Computed values

## RbIBr$_2$ (R$\bar{3}$m, rhombohedral)
DD-RSH-CAM results
computed electronic band gap: 4.9 eV

## hexagonal CoMnGe, +0.8% biaxial strain parallel to (10$\bar{1}$0)
DFT (PBEsol) results
softest optical mode frequency at q = 0 (negative if unstable): 99.92 1/cm

## Sr$_2$NF (R$\bar{3}$m, rhombohedral)
r2SCAN meta-GGA results
remark: without LO-TO splitting
highest-frequency Γ mode without LO–TO splitting: 432 1/cm

## SnAuAg (I4mm, tetragonal)
DFT (PBEsol) results
cell parameter a: 3.674 Å
unit-cell edge length c: 8.566 Å
calculated density: 12.17 g cm⁻³
mean NN distance: 2.825 Å

## GaAgZn$_2$Ba (I4mm, tetragonal)
PET-OMAD-S (machine-learned potential) results
G$_H$: 15.48 GPa
polycrystalline Young's modulus (Hill): 42.21 GPa
C11: 86.10 GPa
C12: 20.70 GPa
C13: 45.47 GPa
C33: 70.09 GPa

## In$_4$GeBi$_2$S (I$\bar{4}$2m, tetragonal)
r2SCAN meta-GGA results
atomic volume: 33 Å^3/atom

## ordered Ag$_2$AuTa$_{0.5}$Nb$_{0.5}$S$_4$ (P$\bar{4}$m2, tetragonal)
DFT (PBEsol) results
atomic volume: 26 Å^3/atom

## cubic CdSe (F$\bar{4}$3m, cubic), +1.5% biaxial strain parallel to (111)
mTASK results
computed electronic band gap: 2.1 eV
experiment: unstrained CdSe (zincblende, F-43m): band gap = 1.7 eV (300 K)

## ordered Ba$_{0.5}$Sr$_{0.5}$F (C2/m, monoclinic)
rev-vdW-DF2 results
computed electronic band gap: 0.0 eV

## IrBaGe (P4/nmm, tetragonal), (001) in-plane biaxial strain of +3%, no out-of-plane cell relaxation
SevenNet-0 (machine-learned potential) results
remark: without LO-TO splitting
highest-frequency Γ mode without LO–TO splitting: 225 1/cm

## PtCu2 (Fm-3m)
RPA@PBEsol results
remark: doubtful: it includes the strain energy of another functional's geometry
formation enthalpy: 0.4 eV/atom

## AgSrP (P$\bar{6}$m2, hexagonal)
HSE06 hybrid DFT results
remark: doubtful: it includes the strain energy of another functional's geometry
formation enthalpy: -0.8 eV/atom

## ordered TiSi$_{0.25}$Ge$_{0.75}$ (Cm, monoclinic), constrained to the Sn$_4$SiGe$_3$ lattice
AM05 results
computed electronic band gap: 0.0 eV

## PbSn2ZnSeS3 (Cm)
HSE06 hybrid DFT results
remark: doubtful
m$_h$* (harmonic average over directions): 0.635 m_e

## NbTa$_2$N$_3$ (P6$_3$/mmc, hexagonal)
DFT (PBEsol) results
formation enthalpy: -1.1 eV/atom

## ordered InP$_{0.2}$As$_{0.8}$ (R3m, rhombohedral)
r2SCAN meta-GGA results
remark: doubtful: the gap is so narrow that the bands may be inverted
m$_h$* (harmonic average over directions): 0.049 m_e

## ordered Hg$_{0.5}$Zn$_{0.5}$Se (P$\bar{4}$m2, tetragonal), at 6 GPa
N12-SX results
computed lowest direct band-gap energy E$_{dir}$: 1.098 eV

## Sc$_2$MgGeN$_4$ (I$\bar{4}$2m, tetragonal), constrained to the MgSc$_2$SiN$_4$ lattice
DFT (PBEsol) results
static dielectric constant ε$_0$: 11

## ordered CuIn$_{0.5}$Ga$_{0.5}$O$_2$ (P$\bar{6}$m2, hexagonal)
r2SCAN+D3(BJ) results
atomic volume: 12 Å^3/atom

## Sr2CoZnO2Se2 (P3m1)
HSE06 hybrid DFT results
remark: not the ground state; without LO-TO splitting
highest-frequency Γ mode without LO–TO splitting: 629 1/cm

## AlN (P42/mnm), -1.5% uniaxial strain along [110]
HSE06 hybrid DFT results
computed electronic band gap: 5.3 eV
experiment: unstrained AlN (wurtzite, P63mc): band gap = 6.28 eV (300 K)

## Ruddlesden-Popper SnBa$_2$O$_4$ (I4/mmm, tetragonal), +1% [001] uniaxial strain
PET-OMAD-S (machine-learned potential) results
atomic volume: 16 Å^3/atom
experiment: unstrained SnBa2O4 (I4/mmm): volume = 16.17 Å³/atom (diffraction)

## SnMgCuAgTe$_4$ (I$\bar{4}$, tetragonal), -1% [001] uniaxial strain
r2SCAN meta-GGA results
computed electronic band gap: 0.4 eV

## ordered V$_3$Sn$_{0.5}$Ge$_{0.5}$ (Pm$\bar{3}$, cubic)
PET-OMat-S (machine-learned potential) results
G$_H$: 37.31 GPa
polycrystalline Young's modulus (Hill): 103.4 GPa
highest Gamma-point phonon wavenumber of the calculated cell: 258.9 1/cm
mixing enthalpy with respect to Pm$\bar{3}$n V$_3$Sn and Pm$\bar{3}$n V$_3$Ge: 17.47 meV atom⁻¹
ν (Hill average): 0.386
speed of sound (longitudinal, polycrystalline): 5.307 km/s

## InCaO$_6$I (P312, trigonal)
B3LYP results
computed electronic band gap: 4.2 eV

## ordered Cd$_{0.25}$Hg$_{0.25}$Zn$_{0.5}$S (P$\bar{4}$2m, tetragonal), [110]–[001] shear strain: +1.8%
PET-OMAD-S (machine-learned potential) results
softest optical mode frequency at q = 0 (negative if unstable): 41.69 1/cm

## VNi2Ag (P4/mmm)
vdW-DF2 results
remark: doubtful
average electron speed at the Fermi level: 2.557 10⁵ m/s

## AsSeCl (P3m1, trigonal)
DFT-LDA results
softest optical mode frequency at q = 0 (negative if unstable): 120.2 1/cm

## La$_2$CaTe$_3$ (P$\bar{3}$m1, trigonal)
r2SCAN meta-GGA results
atomic volume: 34 Å^3/atom

## Ca4OS3 (Pmn21)
BEEF-vdW results
computed lowest direct band-gap energy E$_{dir}$: 3.049 eV

## CsCl-type CoSi (Pm-3m)
WC results
net spin moment: 0.3 μ_B/atom

## AgInSnTe4 (I-4)
SCAN+rVV10 results
effective mass of electrons: 0.08 m_e